Computed values

crystal & symmetry & case & theory & remark & result & lab value \\
\hline
ScPdAg4 & F-43m & - & PBEsol & - & direction-averaged Drude plasma frequency 4.646 eV; mean ρ_0 × λ over crystal directions 11.73 10⁻¹⁶ Ω m²; isotropic Poisson ratio (VRH) 0.361; aggregate compressional wave velocity V_P 4.283 km s⁻¹; speed of sound (shear waves, polycrystal) 1.997 km s⁻¹; Θ_D (elastic) 257.7 K & - \\
Al2ScLa & Fm-3m & - & TPSS & - & electronic DOS in a window of about ±0.2 eV centered on the Fermi energy 0.424 states/eV per atom; Fermi-surface average of v_F 4.308 10⁵ m/s & - \\
Ta2SiGe & Amm2 & - & optB88-vdW & doubtful: it relaxed to a cell whose proportions differ from the given one's by over 8% & atomic volume 16.4 Å^3/atom & - \\
In2Mg2I3BrCl2 & Fmmm & - & PBEsol & doubtful: the cell and its end members may not have kept one structure & MgInBr2Cl–MgInI2Cl mixing energy (P4/mmm endmembers as reference) 4.727 meV/atom & - \\
V2CuPd5 & I4/mmm & - & r²SCAN & - & ΔE_f -0.20 eV/atom & - \\
CdZn3Se3Te & Cm & +1.5% uniaxial strain along [001] & MACE-MPA-0 (machine-learned potential) & - & lowest ω_opt(Γ) (< 0 if imaginary) 30.62 1/cm & - \\
BSi2As & I-42d & +0.75% biaxial strain in the (001) plane & PBEsol & - & atomic volume 16.3 Å^3/atom & - \\
ScNbRu4 & F-43m & - & PET-OMat-S (machine-learned potential) & - & bulk modulus K 220 GPa & - \\
Zn5Ni4Pd & P4/mmm & - & LDA & - & electronic DOS in a window of about ±0.2 eV centered on the Fermi energy 0.386 states/eV per atom & - \\
zirconium molybdate & C2/m & - & rVV10 & - & ΔE_f -2.53 eV/atom & - \\
SeAsPO6F2 & P3 & - & rVV10 & - & harmonic average of the effective mass of holes over crystal directions 3.888 m_0; shear modulus (VRH average) 17.74 GPa; E_Hill 44.13 GPa; frequency of the highest optical mode at Γ in the computed cell 948.1 1/cm; SeP2O6F2–SeAs2O6F2 mixing energy (P-3 endmembers as reference) 2.153 meV/atom; isotropic Poisson ratio (VRH) 0.244 & - \\
stibnite antimony(III) sulfide & Pnma & (001) plane strained biaxially by +1.5% & r2SCAN+D3(BJ) & - & lowest ω_opt(Γ) (< 0 if imaginary) 19.81 1/cm & - \\
SnSi3 & P-6m2 & on the lattice of GeSi3 & r²SCAN & - & electronic DOS in a window of about ±0.2 eV centered on the Fermi energy 0.114 states/eV per atom & - \\
hexagonal yttrium(III) oxide & P-3m1 & - & MACE-MPA-0+D3(BJ) (machine-learned potential) & - & atomic volume 13.6 Å^3/atom & Y2O3 (Ia-3): volume = 15.07 Å³/atom (298 K, diffraction) \\
CdZn4S2Te3 & R3m & +1.6% biaxial strain in the (10-10) plane & MACE-MPA-0+D3(BJ) (machine-learned potential) & without LO-TO splitting & highest Γ-point phonon frequency 289 1/cm & - \\
L12 Pt3Al & - & - & RPA@r2SCAN & - & ΔE_f -0.71 eV/atom & Pt3Al (P4/mbm): formation enthalpy = -280 kJ/mol, or -0.7255 eV/atom (quoted from the de Boer 1988 and Pretorius 1991 compilations) \\
ScAgSe2 & I-42d & - & PBEsol & - & C13 53.52 GPa; C33 66.48 GPa; C44 7.75 GPa; isotropic Poisson ratio (VRH) 0.442; aggregate compressional wave velocity V_P 3.634 km s⁻¹; speed of sound (shear waves, polycrystal) 1.172 km s⁻¹ & - \\
Bi2BeK4 & R-3m & - & HSE06 & - & atomic volume 42.8 Å^3/atom & - \\
Ca2In2O5 & I-42m & - & r²SCAN & - & low-frequency dielectric constant 10.9 & - \\
In6Ti & Fm-3m & - & r²SCAN & - & ΔE_f -0.04 eV/atom & - \\
Bi2FeBa3O9 & P-3m1 & at a pressure of 3 GPa & HSE06 & - & atomic volume 14.5 Å^3/atom & - \\
GaInBr6 & C2 & - & SCAN & doubtful: it includes the strain energy of another functional's geometry & ΔE_f -1.04 eV/atom & - \\
NiSc2In2 & Fmmm & - & HSE12s & doubtful: the k-mesh, or the interpolation on it, may be too coarse & atomic volume 20.5 Å^3/atom & - \\
PbW4La2SiGe2C2 & I4mm & - & LAK & doubtful: it includes the strain energy of another functional's geometry & ΔE_f -0.12 eV/atom & - \\
GeSiC2 & P-6m2 & uniaxially strained by +0.5% along [11-20] & rev-vdW-DF2 & - & atomic volume 15.1 Å^3/atom & - \\
K2CaCl4 & C2/m & - & r²SCAN & - & min. K–1NN distance 3.184 Å; distance from K to its farthest first-shell neighbor 3.617 Å & - \\
GaLi2Rh & P4/mmm & - & PBEsol & - & in-plane ρ_0 × λ (⊥ c) 10.33 10⁻¹⁶ Ω m²; ρλ figure of merit for c-axis transport 13.39 10⁻¹⁶ Ω m² & - \\
PdCoP & P4/nmm & - & WC & - & atomic volume 12.3 Å^3/atom & - \\
GaAu2Sb & R3m & - & rev-vdW-DF2 & - & atomic volume 21.6 Å^3/atom & - \\
Ga4HgP4Te & R3m & - & r²SCAN & - & ΔE_f -0.36 eV/atom & - \\
ZnInY4 & P4/mmm & - & SevenNet-0 (machine-learned potential) & - & bulk modulus K 55 GPa & - \\
RhZr2Mg & P4mm & - & MS-B86bl & - & atomic volume 19.8 Å^3/atom & - \\